Calculated properties

formula; case; experiment; method; volume [Å³/atom]
bromargyrite (AgBr); under 6 GPa pressure; AgBr (Fm-3m) at ambient pressure: volume = 24.04 Å³/atom (diffraction); DFT-PBEsol; 20.9